Simulation summary

1. Ag4Nd3Sn4 (Immm): r2SCAN meta-GGA mass per unit volume 8.31 g cm⁻³, energy above the convex hull of competing phases -35 meV atom⁻¹, DOS at the Fermi level 0.20 per eV per atom
2. ordered Zr0.25Ti0.75N (Pm-3m): r2SCAN meta-GGA elastic shear modulus 183 GPa, E-modulus 452 GPa
3. Zr2CdN (Cmcm): r2SCAN meta-GGA E_form -1.09 eV atom⁻¹
4. Be15MgP32Sn16 (P-4): r2SCAN meta-GGA E_form -0.29 eV atom⁻¹
5. akimotoite (magnesium metasilicate), point defect Co_{i}: r2SCAN meta-GGA (remark: with the framework broken) binding energy of an extra cobalt atom to the host lattice -6.67 eV
6. Hf7O16Sr2 (R-3): r2SCAN meta-GGA volume 12.5 Å³ per atom
7. Ba8IrO2 (C2/m), (110) surface: r²SCAN+rVV10 WF 2.44 eV
8. ZnAs2 (I4122): r²SCAN+rVV10 volume 21.1 Å³ per atom; vs measured: ZnAs2 (P21/c): volume 23.29 Å³/atom (diffraction)
9. As4Hf7 (C2/m): r2SCAN meta-GGA elastic shear modulus 76 GPa, E-modulus 194 GPa
10. petedunnite (CaO6Si2Zn) (C2/c), gap: G0W0: G₀W₀@r²SCAN minimum vertical gap from one-shot GW before the excitonic correction 7.57 eV
11. B6Co21Mo2 (Fm-3m): r2SCAN meta-GGA bulk modulus 244 GPa
12. Al5La3O12 garnet, point defect Al_{i}: the study of a defect (r²SCAN, against HSE06's band edges, with one trapped carrier's self-interaction removed) formation energy of the defect with the Fermi level at mid-gap, under growth conditions that favour it -0.84 eV, ΔEf of the interstitial (EF at mid-gap, μ of the pure element) -0.94 eV
13. Ba2O6PaY (Fm-3m): HSE06 hybrid DFT computed energy gap 5.54 eV
14. Ta5W4 (I4/mmm): r2SCAN meta-GGA volume 16.9 Å³ per atom
15. FeO12P3TiZn (R3c): r²SCAN+U volume 12.0 Å³ per atom
16. MoRu7 (P-6m2), point defect B_{i}: r2SCAN meta-GGA binding energy of an extra boron atom to the host lattice -0.35 eV, effective volume of one added boron atom 8.3 Å^3, M_tot(host cell + one B atom) − M_tot(host cell) 0.00 μB